Computed values

formula  space group  case  theory  remark  result  lab value
Ge1 Mo2 Si7 Ta2  Imm2  -  LDA  -  N(E) within ~0.4 eV of EF 0.290 states/eV per atom  -
In1 O4 Sc1 Zn1  R3m  +1% biaxial strain parallel to (0001)  PBEsol  -  static k value 13.9  -
Mg1 Sc2 Si2  P4mm  -  MS2  doubtful: it includes the strain energy of another functional's geometry  E_f 0.00 eV atom⁻¹  -
W2TeO9  Cmmm  at 5 GPa  PBE  -  volume per atom 14.8 A^3/atom  -
anatase TiO2  I41/amd  +3% biaxial strain in the (001) plane  PBEsol  -  volume per atom 11.5 A^3/atom  unstrained TiO2 (I41/amd): volume 12.01 Å³/atom (diffraction)
CaHgCl4  P-4m2  -  PBEsol+D3(BJ)  doubtful: it includes the strain energy of another functional's geometry  E_f -1.59 eV atom⁻¹  -
Hf1 Mg4 O8 Si1  C2/m  at p = 16 GPa  PBE  -  electron effective mass 0.47 mₑ  -
Ge2 O6 Zr1  C222  -  PET-OMat-S (machine-learned potential)  without LO-TO splitting  maximum zone-center phonon frequency (no LO-TO splitting) 960 1/cm  -
SnS₂ (stannic sulfide)  -  nanosheet  r2SCAN  -  valence band maximum below the vacuum level 7.13 eV  -
Ca1 Cd4 Sb4 Ti1  P2/m  +2.4% strain along the [010] axis, no transverse cell relaxation  PBEsol  -  ⟨dNN⟩ 2.914 angstrom; smallest first-neighbour distance of calcium 3.166 angstrom; longest Ca–neighbour distance in the first coordination sphere 3.779 angstrom  -
Ba6GeN2Te  P-6m2  +1% biaxial strain in the (0001) plane  PET-MAD-S 1.6 (machine-learned potential)  -  strain energy per atom 1.362 meV/atom; mean biaxial stress (tension positive) 0.660 GPa  -
Al3 Co1  P4/mmm  -  r2SCAN  -  N(E) within ~0.2 eV of EF 0.404 states/eV per atom; average electron speed at the Fermi level 6.143 10⁵ m/s  -
C3 Hf1 N6 Sr1  R3  shear strain of +1.5% between the [0001] and [11̄00] directions  PBEsol  -  ⟨dNN⟩ 1.435 angstrom; smallest first-neighbour distance of nitrogen 1.226 angstrom; longest N–neighbour distance in the first coordination sphere 1.232 angstrom  -
Cd3ZnS4  P-43m  +3% shear strain between [001] and [110]  PBEsol  doubtful  static k value 9.8  -
Ge4 Ni3 Pt1 Ru3  P3m1  -  RPBE  -  N(E) within ~0.4 eV of EF 0.716 states/eV per atom  -
TiS₂ (titanium disulphide)  P3̄m1  lattice parameters set to TiSe₂ values  r²SCAN+rVV10  -  lowest optical-branch frequency at the BZ center (negative for an imaginary mode) 91.65 1/cm  -
Hf1 S3 Se1 Sn1  -  nanosheet, in-plane uniaxial ε = +1.6%, ⊥ shortest lattice translation  r2SCAN  -  valence band maximum below the vacuum level 6.79 eV  -
Mg1 O8 W2 Zn1  P2  at p = 4 GPa  PBEsol  -  calculated lowest direct band-gap energy E_dir 2.972 eV  -
C5 Ge1 Si5 Sn1  R3  +2% biaxial strain parallel to (0001)  PET-OMAD-S (machine-learned potential)  -  volume per atom 13.0 A^3/atom  -
Ba1 Ga1 Li1 P2  I4̄m2  -1% strain applied along the [001] axis  PBEsol  -  strain energy per atom 0.556 meV/atom; axial stress under uniaxial loading (tensile positive) -0.818 GPa  -
Cs2FCl  P4/mbm  -  rSCAN  -  calculated lowest direct band-gap energy E_dir 5.453 eV  -
TlSe-type thallium indium sulfide  -  shear strain of +4.5% between the [001] and [100] directions  AM05  -  calculated lowest direct band-gap energy E_dir 0.860 eV  unstrained TlInS2 (layered, C2/c): smallest direct gap 2.58 eV (10 K, absorption and reflection spectroscopy)
O6 Sc1 Sn2 Ta1  Amm2  -  PBE  -  volume per atom 14.3 A^3/atom  -
orthorhombic tridymite (SiO2)  C2221  +1% biaxial strain in the (001) plane  PET-OMAD-S (machine-learned potential)  without LO-TO splitting  maximum zone-center phonon frequency (no LO-TO splitting) 1231 1/cm  unstrained SiO2 (P42/mnm): highest zone-centre phonon 966.2 cm⁻¹ (Raman)
Cr1 O6 Pb1 Sr2  Fm3̄m  -  SevenNet-0 (machine-learned potential)  -  lowest optical-branch frequency at the BZ center (negative for an imaginary mode) -177.7 1/cm  -
Cr1 In2 O6  P3̄1m  -  PBEsol  -  lattice parameter a 5.208 angstrom; lattice constant c 4.278 angstrom; density ρ 6.241 g/cm^3; ⟨dNN⟩ 1.910 angstrom; smallest first-neighbour distance of oxygen 1.839 angstrom; longest O–neighbour distance in the first coordination sphere 1.839 angstrom  -
Bi1 Fe2 O6 Ti1  R3  -  CHGNet 0.3.0 (machine-learned potential)  -  second-order elastic constant C44 29.27 GPa; νH 0.360; polycrystalline longitudinal sound velocity 4.960 km s⁻¹; vt (polycrystal) 2.323 km s⁻¹; Debye temperature (elastic) 338.7 K  -
Ga4Al4P7As  P3m1  -1% uniaxial strain along [0001]  PBE+D3  -  electron effective mass 0.19 mₑ  -
Al3NSb2  P3m1  -1.2% biaxial strain in the (0001) plane  MACE-MPA-0 (machine-learned potential)  doubtful: it relaxed to a cell whose proportions differ from the given one's by over 8%  strain energy per atom 0.357 meV/atom; mean biaxial stress (tension positive) -0.175 GPa  -
willemite-II trisilicon tetranitride  -  at p = 16 GPa  SevenNet-0 (machine-learned potential)  -  lowest optical-branch frequency at the BZ center (negative for an imaginary mode) 247.8 1/cm  -
Fe2 O4 Rh1  Fd3̄m  -  PBE+U  -  lattice parameter a 8.686 angstrom  -
ordered Si₀.₅Ge₀.₂₅Sn₀.₂₅  P3m1  -2.25% strain applied along the [11̄00] axis  PBEsol  -  volume per atom 23.6 A^3/atom  -